Simulation summary

InTlP₂Se₆ [P1̄] was studied in B3LYP (remark: it relaxed far from the starting structure), where its unit-cell edge length a equals 6.695 Å, its unit-cell parameter b equals 8.798 Å, its c-axis length equals 13.134 Å, its unit-cell parameter α equals 107.86 degrees, its beta equals 98.71 degrees and its interaxial angle gamma equals 98.73 degrees.
Within revPBE, crocoite (lead chromate) (remark: it relaxed far from the starting structure) is found to have a unit-cell edge length a of 7.065 Å, a unit-cell parameter b of 8.290 Å, a c-axis length of 8.802 Å and a beta of 126.76 degrees. In experiments on it, b = 7.434 Å (290 K, time-of-flight neutron powder diffraction, on the paper's own axes).
Within r2SCAN, xenotime thulium phosphate is found to have a unit-cell edge length a of 6.803 Å and a c-axis length of 5.947 Å. In the lab, it shows a = 6.829, c = 5.98 Å (diffraction).
Within B3LYP, NbCuCs₂Se₄ [Fddd] is found to have a unit-cell edge length a of 5.928 Å, a unit-cell parameter b of 15.289 Å and a c-axis length of 26.753 Å. In the lab, NbCuCs2Se4 (Fddd) shows a = 5.804, b = 14.486, c = 25.418 Å (293 K, X-ray diffraction, on the paper's own axes).